Simulation summary

According to vdW-DF-C09, Ti$_2$CN in R-3m, #166 has an electronic DOS in a window of about ±0.4 eV centered on the Fermi energy of 0.301 states/eV per atom.
At the PBE level, the (100) surface of GeSi5 in Imm2 (3.9 Å film, hydrogen-capped) shows a conduction band minimum below the vacuum level of 2.82 eV.
According to PBEsol, the Sc$_2$In (10-10) surface in P6$_3$/mmc, #194 (4.3 Å film) has a surface energy γ of 1.46 J/m².
According to LDA, the ZrLi (100) surface in P4/nmm, #129 (9.0 Å film) has a vacuum work function of 3.20 eV.
According to PBEsol, a Ge-for-Ga substitution ($\mathrm{Ge_{Ga}}$) in ordered Ga$_{0.5}$Al$_{0.5}$N in Pmc2$_1$, #26 (1 in 8) (remark: doubtful: it includes the strain energy of another functional's geometry) has a substitutional energy of 2.41 eV.
According to PBE, the (010) surface of Ta2O5 in Pmmn (13.1 Å film) has an ionization potential (IP) of 5.61 eV.
According to r2SCAN+D3(BJ), a (001) slab of TaSi$_2$ (about 8 Å thick, with Ge for the outermost Si) has a vacuum work function of 4.18 eV.
At the MACE-MPA-0 (machine-learned potential) level, the zinc blende AlSb (110) surface (11.0 Å film) shows a surface energy γ of 0.54 J/m².
At the SevenNet-l3i5 (machine-learned potential) level, Zn$_2$CdS$_3$ in Cmc2$_1$, #36 shows an E$_f$ of -0.75 eV per atom.
At the PBE0@PBE level, the (100) surface of GaAlAs2 in C2 (14.2 Å film) shows a theoretical direct band gap of 2.136 eV.
According to PBE, the zinc blende InAs (110) surface in F-43m, #216 (10.9 Å film) has an ionization potential (IP) of 4.86 eV. Experimentally, it has an ionisation energy of 5.42 eV ((110) face).
According to PBEsol, the monoclinic HfO$_2$ (010) surface (5.2 Å film) has a surface energy γ of 2.69 J/m².
According to HSE06@PBE, TlTaS3 in Pnma has a theoretical E$_{gap}$ of 1.25 eV. Experimentally, TlTaS3 (Pnma) has an optical gap of 0.78 eV (at an unstated temperature).
At the PET-MAD-S 1.6 (machine-learned potential) level, Cl substituting for Se (next to 2 Sn and 1 Ta) in TaSnS2Se2 in Pm (1 in 8) (remark: doubtful: it includes the strain energy of another functional's geometry) shows a substitutional energy of -1.04 eV.
At the PBE level, the CdAs$_2$O$_6$ (11-20) surface in P-31m, #162 (4.9 Å film) shows an ionization potential (IP) of 7.63 eV.
At the PBE level, a (110) film of RuIr (about 8 Å thick ({100} on the underlying cubic axes), with Ge for the outermost Ir) shows a theoretical E$_{gap}$ of 0.00 eV.
At the SevenNet-l3i5 (machine-learned potential) level, TaVZr$_2$C$_2$N$_2$ in Pm, #6 shows a mixing enthalpy with respect to P3m1 TaZrCN and P3m1 VZrCN of -0.163 meV/atom.
At the PBEsol level, the (100) surface of MnP-type PdSi in Pnma (5.5 Å film) shows a theoretical E$_{gap}$ of 0.00 eV. In the lab, bulk PdSi (B31, Pnma) shows a band gap of 0 eV (a metal, no gap).
At the r2SCAN level, the ordered Cs$_{0.5}$Rb$_{0.5}$O (100) surface in Imm2, #44 (8.4 Å film) shows a surface energy γ of 0.40 J/m².
At the PBEsol level, SiGe$_3$N$_4$O$_2$ in P1, #1 shows an ε(0) of 7.2.
At the PBE level, TiCuAl4 in P4/nmm shows a unit cell dimension a of 4.038 angstrom, a c-axis length of 13.46 angstrom, a mass density of 3.320 g/cm3, a mean nearest-neighbour distance of 2.589 angstrom and a minimum atomic pair distance r$_{min}$ of 2.482 angstrom.
According to CHGNet 0.3.0+D3(BJ) (machine-learned potential), Mg$_6$Zn$_6$S$_5$ClSe$_6$ in Cm, #8 (close pair) has a pair interaction energy (negative = attractive) of 0.334 eV.
At the LDA level, a neutral Zr vacancy in ZrSiS in P4/nmm (24-atom cell) shows a mean radial shift ⟨Δr⟩ of the defect's first neighbours (negative if inward) of -0.011 angstrom and a largest displacement magnitude among host-lattice atoms of 0.099 angstrom.
According to PBEsol, a B-for-C substitution ($\mathrm{B_{C}}$) in CsCNS in Pnma, #62 (1 in 8) has a net magnetic moment of the simulation cell (spin only) of 1 μ_B and a maximum site-projected spin moment of 0.352 μ_B.